Simulation summary

Cs₅Cl₃Br₂ (space group Immm) / PET-OMat-S (machine-learned potential) / energy of formation: -2.0 eV/atom
Sb2Se (space group P4/nmm) / DFT (LDA) / density of states within about 0.2 eV of the Fermi level: 0.442 states/eV per atom
ZnCd₃Mg₂Te₆ (space group C222), uniaxial [100] strain of -0.5% / HSE06@PBE / theoretical band gap: 2.0 eV
ScAlO₃ (scandium aluminate) (space group R3), -1% (0001) biaxial strain / DFT-PBEsol / volume: 10 Å³/atom; vs lab value: unstrained ScAlO3 (Pnma): volume = 9.30 Å³/atom (283 K, diffraction)
TaVSe₄ (space group P-6m2) / DFT-PBEsol (remark: doubtful: it includes the strain energy of another functional's geometry) / energy of formation: -0.8 eV/atom
Zn₅SSe₃Te (space group Imm2), -1.5% (001) biaxial strain / PET-OMAD-S (machine-learned potential) / energy relative to the unstrained cell: 2.550 meV/atom / mean in-plane stress, positive in tension: -1.202 GPa
Au₃CsO₂ (space group P-3m1) / PBEsol+U (remark: doubtful: it relaxed to a cell whose proportions differ from the given one's by over 8%) / mean electron mass: 0.89 m_e
SnHfSi₂O₈ (space group I-4m2), -2% (110) biaxial strain / DFT-PBEsol / volume: 11 Å³/atom
MnSi (manganese monosilicide) (space group F-43m) / DFT-PBE / theoretical band gap: 0.0 eV; vs lab value: MnSi (P213): band gap = 0 eV (a metal, no gap)
Au₅Ni₃ (space group P4mm) / DFT-PBE / lattice constant a: 2.915 Å / lattice constant c: 14.39 Å / density: 15.76 g/cm³ / mean distance to the nearest neighbour: 2.636 Å
BaSrZr2O6 (space group Amm2) / DFT (r2SCAN) / energy of formation: -3.6 eV/atom
Al2AsSb (space group P3m1) / DFT-PBEsol / hole mass (harmonic mean over directions): 0.233 m_e / shear modulus (Hill average): 32.63 GPa / Young's modulus (Hill average): 83.10 GPa / elastic constant C11: 107.9 GPa / elastic constant C12: 41.12 GPa
Al₈Se₅S₃ (space group P3m1) / PBE+D3 / mean electron mass: 0.57 m_e
AlB₃N₄ (space group Amm2), pressurized to 0.5 GPa / DFT (LDA) (remark: doubtful) / hole mass (harmonic mean over directions): 1.319 m_e
SnTe (space group Cmcm) / LDA (VWN) (remark: doubtful) / density of states within about 0.2 eV of the Fermi level: 0.036 states/eV per atom
FeLaTe₃ (space group Pm-3m) / DFT (LDA) / net moment: 0.4 μB/atom